DFT results

hybrid DFT (HSE06) gives Zn substituting for Al in LiHfPtAl (F-43m) (1 in 8) (remark: doubtful) a net spin magnetization integrated over the cell of 1 μ_B.
DFT (PBEsol) gives a (110) film of Au4MnY (t ≈ 8 Å, outermost Au atoms replaced with Cu) a WF of 3.87 eV.
Measurements on MgZn2O3 (alloy, P63mc) find a band gap of 3.99 eV (film, optical transmission). hybrid DFT (HSE06) predicts that MgZn2O3 (I4/mmm) has a calculated largest spacing between adjacent energy levels near the Fermi level of 3.354 eV and a calculated E_gap (HOMO-LUMO) of 3.354 eV.
In the lab, GeS (orthorhombic layered, Pnma) shows a band gap of 1.69 eV (80 K, optical absorption). DFT (LDA) gives germanium(II) sulfide (P2_1/m, #11) a calculated largest spacing between adjacent energy levels near the Fermi level of 0.329 eV and a calculated E_gap (HOMO-LUMO) of 0.329 eV.
DFT (PBEsol) predicts that V_{Pb} (q = 0) in PbZr2C MAX phase (32-atom supercell) has a mean density of states in a window of roughly ±0.4 eV centred on E_F of 0.466 states/eV per atom.
rev-vdW-DF2 predicts that N_{i} (q = 0) in CoV3Hf2 (R-3m, #166) (24-atom supercell) has a mean density of states in a window of roughly ±0.4 eV centred on E_F of 1.050 states/eV per atom.
LAK predicts that Zn8RhMg3 (R3m, #160) (remark: doubtful: it includes the strain energy of another functional's geometry) has a ΔH_f of -0.19 eV/atom.
DFT (PBEsol) gives Ir_{Pt} (site 3 of 5) in GaPt12Mn3 (P4/mmm, #123) (with 4.17% iridium) a mean density of states in a window of roughly ±0.4 eV centred on E_F of 0.770 states/eV per atom, a spin polarization near the Fermi level of 31.72 %, a net spin magnetization integrated over the cell of 24.16 μ_B and a largest atomic spin magnetic moment of 3.732 μ_B.
GAM predicts that Mo3Ti5N4 (Pmm2, #25) has a mean density of states in a window of roughly ±0.4 eV centred on E_F of 0.668 states/eV per atom.
DFT (r2SCAN) predicts that a neutral Zr vacancy in ZrTa2C3 (Immm) (30-atom cell, from the pure elements) has a formation energy of 5.31 eV.
DFT (PBEsol) predicts that the (100) surface plane of AgTi3 (P4/nmm, #129) (4.3-Å-thick slab) (remark: doubtful: the cell's symmetry or starting geometry may have kept it from a lower structure) has a surface formation energy of 1.95 J m⁻².
MS-B86bl predicts that Fe2SrPAs (I4mm, #107) has a mean density of states in a window of roughly ±0.4 eV centred on E_F of 0.638 states/eV per atom.
DFT (PBEsol) predicts that Rb2Cu2HfTe4 (C222) has an average electron effective mass of 0.48 m0.
r2SCAN+D3(BJ)-ATM gives Se_{Cl} in TlMgCsCl6 (P312, #149) (sublattice concentration 1/18) a net spin magnetization integrated over the cell of 1 μ_B and a largest atomic spin magnetic moment of 0.678 μ_B.
DFT (PBEsol) gives Al5RhIr4 (P4/mmm, #123) an incompressibility of 241 GPa.
hybrid DFT (HSE06) gives a (0001) film of AuCo2Sc4 (with a thickness of about 14 Å, orientation given in the ordered crystal's own axes) a calculated E_g of 0.00 eV.
hybrid DFT (HSE06) gives Rb_{Ba} (12-fold site) in Nb2SrBa3O9 (P-3m1, #164) (sublattice concentration 1/9) (remark: doubtful: the k-mesh, or the interpolation on it, may be too coarse) a calculated E_gap (HOMO-LUMO) of 0.035 eV.
hybrid DFT (HSE06) predicts that Al_{Ge} (site 7 of 7) in Ge7Si (Pm, #6) (sublattice concentration 1/28) has a substitution energy of 0.47 eV.
HSE06+D3(BJ) gives S substituting for Te in Nb2Te (P4/nmm) (1 in 8) a mean density of states in a window of roughly ±0.4 eV centred on E_F of 0.454 states/eV per atom.
DFT (r2SCAN) predicts that strontium zincate (R-3m, #166) has a ΔH_f of -2.20 eV/atom.
optPBE-vdW predicts that Sc substituting for In in Ti2InN (P63/mmc) (1 in 8) has a mean density of states in a window of roughly ±0.4 eV centred on E_F of 0.605 states/eV per atom.
vdW-DF3-opt1 predicts that the (001) surface plane of PdRh4 (Immm, #71) (20.2-Å-thick slab) (remark: doubtful: it includes the strain energy of another functional's geometry) has a surface formation energy of 2.89 J m⁻².
DFT (r2SCAN) gives the (100) surface of Sc3SeS2 (Immm) (7.4 Å film) a WF of 3.06 eV.
DFT (r2SCAN) gives Mn substituting for Fe in FeAl2 (Fddd) (1 in 16) (remark: doubtful: the moment doesn't fit the electron count, so bands are partly filled on this k-mesh) a net spin magnetization integrated over the cell of 0.846 μ_B and a largest atomic spin magnetic moment of 2.301 μ_B.